CdPbCaO$_2$Cl$_2$ [Cm] was studied in SCAN+rVV10, where its calculated electronic band gap equals 3.19 eV.
SnSrK$_2$S$_4$ [I$\bar{4}$2m] (-4.5% biaxial strain parallel to (001)) was studied in r²SCAN+D3(BJ), where its calculated electronic band gap equals 2.84 eV.
Within HSE03, MAX-phase Ti$_2$CGe (+1% biaxial strain parallel to (10$\bar{1}$0)) is found to have a calculated electronic band gap of 0.00 eV. As measured, unstrained Ti2CGe (P63/mmc) has a band gap of 0 eV (a metal, no gap).
Within vdW-DF-cx, AuAgS [P2$_1$/m] (+1% biaxial strain parallel to (100)) is found to have a calculated electronic band gap of 0.25 eV.
Within rev-vdW-DF2, CB$_4$Cl$_6$O [R3m] (under 3 GPa) is found to have a calculated electronic band gap of 3.87 eV.
Within DFT-HSE06, Al$_2$Ga$_2$PAs$_3$ [R3m] is found to have a calculated electronic band gap of 2.01 eV.
RuTa$_5$ [Cmmm] was studied in DFT-HSE06, where its calculated electronic band gap equals 0.00 eV.
CsBr [P6$_3$/mmc] was studied in DFT-HSE06, where its calculated electronic band gap equals 5.14 eV. Experiment gives CsBr (CsCl type, Pm-3m) a band gap of 7.3 eV (mostly low-temperature values).